rhombohedral MoRuCoSi<sub>3</sub> (space group #160), Mo-site vanadium (4-fold site), substitution level 1/6; HSE06 (remark: doubtful: the cell isn't fully relaxed); energy of substitution: -0.8 eV
chalcopyrite MgSiP<sub>2</sub>, Mg-site Ru, substitution level 1/10; r2SCAN; total spin moment m<sub>s</sub> of the cell: 2 μB; largest local magnetic moment (spin contribution): 1.090 μB
trigonal Cd<sub>6</sub>Se<sub>5</sub>Te (space group #157); PET-OMAD-S (machine-learned potential); bulk modulus: 49 GPa
monoclinic Mg<sub>2</sub>Hg<sub>4</sub>S<sub>2</sub>Te<sub>3</sub>Se (space group #8); PBEsol; calculated density: 6.456 g/cm^3; average nearest-neighbor distance ⟨d<sub>NN</sub>⟩: 2.633 Å; cell parameter a: 22.61 Å; length of lattice vector b: 4.387 Å; c-axis lattice parameter: 7.568 Å; interaxial angle β in the conventional cell: 109.4 degrees
perovskite LaScO<sub>3</sub>, O-site P (5-fold site), 4.17% P doping; PBEsol; total spin moment m<sub>s</sub> of the cell: 1 μB; largest local magnetic moment (spin contribution): 0.404 μB
Co2Au10In3Sn (space group Cm); PBEsol; average bond length from In to its 12 closest atoms: 2.900 Å; average bond length from Sn to its 12 closest atoms: 2.909 Å
monoclinic ordered Hf<sub>2.5</sub>Zr<sub>0.5</sub>O (space group #5); MACE-MPA-0 (machine-learned potential); transverse elastic wave velocity in the polycrystal: 2.398 km/s; Debye temperature Θ<sub>D</sub> from the average sound velocity: 309.1 K
triclinic Ba<sub>4</sub>SnSi<sub>3</sub>Ge<sub>4</sub> (space group #1); PBEsol; average volume per atom: 27 Å³/atom
RhPtAg (space group P4/nmm), Ni substituting for Pt, 25% Ni; AM05; density of states within about 0.4 eV of the Fermi energy: 1.047 states/eV per atom
monoclinic SrY<sub>4</sub>Se<sub>5</sub> (space group #12), (1 1 0) face, 7.7 Å thick; HSEsol; E<sub>vac</sub> − E<sub>F</sub>: 3.3 eV
trigonal La<sub>2</sub>Pt<sub>6</sub>Zn (space group #164), (0001) face, 18.2 Å thick; BEEF-vdW (remark: doubtful: it includes the strain energy of another functional's geometry); E<sub>surf</sub>: 0.8 J/m2
tetragonal Fe<sub>2</sub>AlSi (space group #123), Fe-site Co, substitution level 1/16; PET-OMat-S (machine-learned potential); energy of substitution: -0.5 eV
tetragonal LaCoIn<sub>5</sub> (space group #123); r2SCAN; cell parameter a: 4.635 Å; c-axis lattice parameter: 7.633 Å [expt.: a = 4.64 Å (single crystal, single-crystal X-ray diffraction)]
tetragonal RhAuCu<sub>2</sub> (space group #123); PET-OMAD-S (machine-learned potential); G<sub>H</sub>: 60.93 GPa; polycrystalline Young's modulus (Hill): 163.9 GPa; elastic constant C<sub>11</sub>: 277.6 GPa; elastic constant C<sub>12</sub>: 125.2 GPa; elastic constant C<sub>13</sub>: 150.6 GPa; elastic constant C<sub>33</sub>: 195.5 GPa
AlB2-type HfB<sub>2</sub>, (10-11) face, 14.9 Å thick; PBEsol; density of states within about 0.2 eV of the Fermi energy: 0.184 states/eV per atom
tetragonal TaPd<sub>6</sub>Bi (space group #123), Pd-site Cd (next to 8 Pd and 4 Ta), substitution level 1/24; PBEsol; energy of substitution: 1.3 eV
tetragonal ZrVAg (space group #129), (1 1 0) face, 8.6 Å thick; r²SCAN+SOC (remark: doubtful: it includes the strain energy of another functional's geometry); E<sub>surf</sub>: 1.7 J/m2
YPt2Zn (space group P4/mmm), neutral Y vacancy, 32-atom cell; PBEsol; average nearest-neighbor outward relaxation at the defect site: 0.008 Å; largest atomic shift in the host crystal: 0.480 Å
B2 UAs; LDA; density of states within about 0.4 eV of the Fermi energy: 2.562 states/eV per atom; spin polarization around the Fermi energy: 70.85 %; largest local magnetic moment (spin contribution): 2.042 μB [expt.: UAs (phase not stated): ordered moment 1.93 μB (for U, 78 K, neutron diffraction)]
orthorhombic LaYO3 (space group Pnma), Ba substituting for Y, 25% Ba; LDA; total spin moment m<sub>s</sub> of the cell: 1 μB; largest local magnetic moment (spin contribution): 0.286 μB
orthorhombic Pt<sub>2</sub>Al (space group #62), (1 0 0) face, 8.1 Å thick; r2SCAN; E<sub>vac</sub> − E<sub>F</sub>: 4.7 eV
lacroixite (NaAlPO4F), substitutional silicon impurity at the phosphorus site, 1 in every 4 substituted; MS1 (remark: doubtful: it includes the strain energy of another functional's geometry); energy of substitution: 1.4 eV
hexagonal Ir<sub>2</sub>B<sub>3</sub> (space group #194), (10-10) face, 10.7 Å thick; PET-OMat-S (machine-learned potential); E<sub>surf</sub>: 1.6 J/m2
monoclinic NiAu<sub>2</sub>Sn<sub>4</sub> (space group #12), (0 0 1) face, 17.3 Å thick; r²SCAN+rVV10; E<sub>surf</sub>: 1.2 J/m2